1. Pd4Se [P-421c, tetragonal], [001] axis strained uniaxially by +3.6%: DFT-HSE06 volume 15.8 Å³/atom
2. Co4Nb3V [I4/mmm]: DFT-PBEsol volume 13.0 Å³/atom
3. ZnSr2BaTe4 [P2/m, monoclinic]: MACE-MPA-0 (machine-learned potential) volume 37.0 Å³/atom
4. γ-Ni2SiO4, (110) biaxial strain, ε = -0.8%: DFT-PBEsol volume 9.1 Å³/atom [measured: unstrained Ni2SiO4 (Fd-3m): volume = 9.30 Å³/atom (293 K, diffraction)]
5. SrGe2Bi [P4/mmm, tetragonal]: DFT-r2SCAN volume 25.7 Å³/atom
6. Mg2Cu2Sr3P4 [P-3m1, trigonal]: DFT (LDA) volume 20.6 Å³/atom
7. SnSr2O2SeS [Cm, monoclinic]: DFT-r2SCAN volume 20.8 Å³/atom
8. GaCuCl4 [I-4, tetragonal], (001) biaxial strain, ε = -2%: MACE-MPA-0 (machine-learned potential) (remark: doubtful: it relaxed to a cell whose proportions differ from the given one's by over 8%) volume 28.6 Å³/atom [measured: unstrained GaCuCl4 (P-42c): volume = 24.90 Å³/atom (288 K, diffraction)]
9. Nb2YGe2 [I4/mmm, tetragonal]: HSE12s volume 19.4 Å³/atom
10. Al3GaN3Sb [Cm, monoclinic]: PET-MAD-S 1.6 (machine-learned potential) volume 16.0 Å³/atom
11. CdPt4Ba [F-43m, cubic]: DFT-r2SCAN volume 19.6 Å³/atom
12. BiRh4Mn4Sb3 [P-43m, cubic]: DFT-r2SCAN volume 19.3 Å³/atom